Simulation summary

When Si0.5Ge0.5 (diamond-type random alloy, Fd-3m) is measured, the highest zone-centre phonon is 490 cm⁻¹ (film, 300 K, Raman scattering). r2SCAN meta-GGA gives wurtzite SiGe (P63mc) (-2.25% uniaxial strain along [1-100]) (remark: without LO-TO splitting) an ω_max(Γ) of 424 cm⁻¹.
MACE-MPA-0 (machine-learned potential) gives In2ClI (P4/mmm) (remark: without LO-TO splitting) an ω_max(Γ) of 71 cm⁻¹.
DFT (PBEsol) gives trigonal GaAlN2 (P3m1) (remark: without LO-TO splitting) an ω_max(Γ) of 700 cm⁻¹.
PW91 gives cubic Cs2GeI6 (Fm-3m) (-3.6% uniaxial deformation along [110]) (remark: without LO-TO splitting) an ω_max(Γ) of 157 cm⁻¹.
DFT (PBE) gives tetragonal KBiZr2O6 (P4/mmm) (remark: without LO-TO splitting) an ω_max(Γ) of 742 cm⁻¹.
DFT-LDA predicts that rocksalt vanadium(IV) carbide (remark: without LO-TO splitting) has an ω_max(Γ) of 585 cm⁻¹.
DFT (PBEsol) gives rhombohedral SnSi3 (R3m) (remark: without LO-TO splitting) an ω_max(Γ) of 465 cm⁻¹.
DFT (PBEsol) predicts that cubic caesium lead bromide (shear strain of +4.5% between the [110] and [001] directions) (remark: without LO-TO splitting) has an ω_max(Γ) of 95 cm⁻¹.